Calculated properties

AlPN2 (#187) | PET-OMAD-S (machine-learned potential) (remark: doubtful: it includes the strain energy of another functional's geometry) | energy of formation -0.09 eV/atom
fluorite PrO2, under 8 GPa pressure | PET-OMat-S (machine-learned potential) | volume 14.7 Å³/atom; vs experiment: PrO2 (Fm-3m) at ambient pressure: volume 13.08 Å³/atom (diffraction)
mullite-type Bi2Al4O9, ε_[010] = +1%, uniaxial | DFT-PBE | volume 12.4 Å³/atom; vs experiment: unstrained Bi2Al4O9 (Pbam): volume 11.91 Å³/atom (diffraction)
CaFe2HfO6 (#155), under 1.5 GPa pressure | DFT-PBEsol | lattice constant a 5.317 Å | lattice constant c 12.35 Å | density 7.023 g/cm³ | mean distance to the nearest neighbour 1.957 Å | shortest distance from O to its first shell of neighbours 1.880 Å | longest distance from O to its first shell of neighbours 2.013 Å
Na4AgAlSn2 (#12) | revPBE (remark: doubtful) | density of states within about 0.2 eV of the Fermi level 0.118 states/eV per atom
GeSi2N4 (#6), ε_[010] = +1.5%, uniaxial | DFT-PBEsol | calculated band gap 3.45 eV
CrCo3Tl2Se4 (#115), [110], [001] shear strain component = +2.4% | rev-vdW-DF2 (remark: doubtful) | net moment 0.37 μB/atom
ilmenite CdSnO3 | DFT-r2SCAN | calculated smallest direct gap 1.880 eV; vs experiment: band gap 3.07 eV (ilmenite)